Computed values

| Formula | Symmetry | Case | Method | Remark | Result | observed |
|---|---|---|---|---|---|---|
| Mg7MnO8 | P4/mmm | -1% uniaxial strain along [110] | PBEsol | - | reflectance at 589 nm 9.227 %; RI at 589 nm 1.873; extinction coefficient κ (λ = 589 nm) 0.003; RI at 193 nm 2.005; extinction coefficient κ (λ = 193 nm) 0.489 | - |
| 4H-SiC | - | starting from P63mc structure 1 | r2SCAN | - | relative total energy (R3m phase taken as zero) -0.49 meV atom⁻¹ | - |
| RuCo₂IrRh₂Al₆ | No. 25 | Pmm2 configuration, 50% heteroatomic pairs | r2SCAN | - | D(E) averaged from about 0.4 eV below to about 0.4 eV above EF 0.223 states/eV per atom; relative energy vs. the Pmm2 ordering with 33% heteroatomic pairs -1.930 meV atom⁻¹ | - |
| wurtzite ZnTe | No. 186 | - | PET-MAD-S 1.6+D3(BJ) (machine-learned potential) | without LO-TO splitting | top zone-centre optical mode 186 cm-1 | ZnTe (zinc blende, F-43m): highest zone-centre phonon 177 cm⁻¹ (single crystal, 300 K, off-resonance Raman) |
| ordered In₀.₇₅Al₀.₂₅P₀.₇₅As₀.₂₅ | No. 156 | -1.5% (0001) biaxial strain | PET-MAD-S 1.6+D3(BJ) (machine-learned potential) | - | E_strained − E_unstrained 5.150 meV atom⁻¹; mean in-plane normal stress in the tension-positive convention -2.275 GPa | - |
| TaRu₂In | No. 225 | +4.5% shear deformation between [110] and [001] | LDA | doubtful: the average over energy may be far from the value at the Fermi level itself, and can even change the other way | D(E) averaged from about 0.2 eV below to about 0.2 eV above EF 0.129 states/eV per atom | - |
| NaGaSbH | No. 186 | - | PBEsol | without LO-TO splitting | top zone-centre optical mode 1600 cm-1 | - |
| SrIrNi | No. 74 | - | r2SCAN | - | D(E) averaged from about 0.2 eV below to about 0.2 eV above EF 0.681 states/eV per atom; polycrystalline shear modulus in the Voigt-Reuss-Hill approximation 49.69 GPa; Young's modulus (Voigt–Reuss–Hill average) 131.2 GPa; Poisson's ratio (Hill) 0.321; aggregate compressional wave velocity VP 4.229 km s⁻¹; polycrystalline shear wave velocity 2.173 km s⁻¹ | - |
| Pb₄SnS₂Se₃ | No. 166 | - | PBE0 | - | calculated bandgap 1.1 eV | - |
| MoTa₂Se₃Te₃ | No. 156 | - | SCAN+rVV10 | - | D(E) averaged from about 0.2 eV below to about 0.2 eV above EF 0.504 states/eV per atom | - |
| ordered GeSe₀.₅Te₀.₅ | No. 123 | - | PET-OMat-S (machine-learned potential) | - | formation enthalpy -0.1 eV per atom | - |
| Cu2CdSnTe4 | I-42m | +1.2% biaxial strain in the (110) plane | MACE-MPA-0 (machine-learned potential) | - | cell volume per atom 32 Å³/atom | - |
| bcc Ag | - | under 5 GPa | r2SCAN | - | calculated bandgap 0.0 eV | Ag (phase not stated) at ambient pressure: band gap 0 eV (a metal, no gap) |
| La₆Bi₃PTe₂ | No. 12 | - | r2SCAN | - | mean bond length between the Te site and its 6 nearest neighbours 3.285 angstrom | - |
| ordered BeS₀.₅Se₀.₅ | No. 122 | - | PBEsol+D3(BJ) | - | hole effective mass (harmonic mean over directions) 0.524 m₀ | - |
| LiAs₃O₈ | No. 12 | -3% (001) biaxial strain | PBEsol | - | electron band mass 0.53 m₀ | - |
| ordered PbHf₀.₅Zr₀.₅O₃ | No. 225 | lattice parameters set to Pb₂HfTiO₆ values | GW (G0W0 from HSE06) | - | calculated bandgap 3.4 eV | - |
| TiNbCo₂Cu | No. 65 | - | HISS | doubtful: it includes the strain energy of another functional's geometry | energy relative to the Pmc21 ordering 9.341 meV atom⁻¹ | - |
| 1T-SnSe₂ | - | - | r2SCAN+D3(BJ) | - | bulk modulus 32 GPa | - |
| Ti₂FeIr₂PdTl₂ | No. 115 | - | HSE06 | - | formation enthalpy -0.1 eV per atom | - |
| K2TaBr6 | Fm-3m | +1.2% uniaxial strain along [110] | r2SCAN+SOC | - | D(E) averaged from about 0.2 eV below to about 0.2 eV above EF 0.856 states/eV per atom | - |
| BaAlBr₆ | No. 225 | lattice parameters set to CaAlBr₆ values | AM05 | - | calculated bandgap 0.0 eV | - |
| Hf2Cu2GeSiAs2 | P-4m2 | - | LDA (VWN) | - | D(E) averaged from about 0.2 eV below to about 0.2 eV above EF 0.174 states/eV per atom | - |
| C₂₀H₁₆Br₄FeS₈Se₈ | No. 2 | ε_biax = -2.4% in the (010) plane, all other strains zero | rVV10 | doubtful: the cell isn't fully relaxed | D(E) averaged from about 0.4 eV below to about 0.4 eV above EF 0.122 states/eV per atom; spin polarization around the Fermi energy -41.45 %; largest local spin magnetic moment μ_spin 3.570 μB; E_strained − E_unstrained 2.603 meV atom⁻¹; mean in-plane normal stress in the tension-positive convention -1.237 GPa | - |